Simulation summary

MACE-MPA-0 (machine-learned potential) run on (010)-oriented AgCu5 surface (Amm2), 5.3 Å film finished: surface energy σ = 1.21 J m-2
rigid-ion Morse (force field) run on K2NiF4-type Ba2ZrO4 finished: V/N = 17.0 Å^3/atom; vs experimental value: volume = 17.16 Å³/atom (diffraction)
r2SCAN+SOC run on (100)-oriented Sn3Si6C surface (Imm2), 7.8 Å film (remark: doubtful: it includes the strain energy of another functional's geometry) finished: surface energy σ = 0.87 J m-2
HISS run on Ti3PdAl2 (Cmmm), Au on the Pd site, 1 in 6 finished: DOS near EF (about ±0.4 eV) = 0.638 states/eV per atom
r2SCAN+D3(BJ) run on TaNb2WS8 (Imm2), neutral Nb vacancy, 24-atom cell finished: DOS near EF (about ±0.4 eV) = 0.453 states/eV per atom
DFT-HSE06 run on BaSrGe2 (Pmc2_1) finished: DOS near EF (about ±0.4 eV) = 0.285 states/eV per atom
r2SCAN+D3(BJ) run on W2TiMoS8 (Pmm2), neutral S vacancy (next to 2 Ti and 1 W), 24-atom cell finished: avg. 1NN radial relaxation around the defect (+ outward, − inward) = 0.198 Å, maximum atomic displacement in the host lattice = 0.434 Å
PET-OMat-S (machine-learned potential) run on SrLaCu2As2 (P-3m1), Ta on the Sr site, 1 in 4 finished: substitution energy E_sub = 4.10 eV
DFT-PBEsol run on B7N5P2 (R3m) finished: K0 = 238 GPa
EAM (force field) run on WMo6 (I4/mmm) finished: K0 = 276 GPa
DFT-r2SCAN run on Sr3Li2AuSn3 (R32) finished: heat of formation = -0.66 eV per atom
MS0 run on La2Hf (Immm) finished: V/N = 29.3 Å^3/atom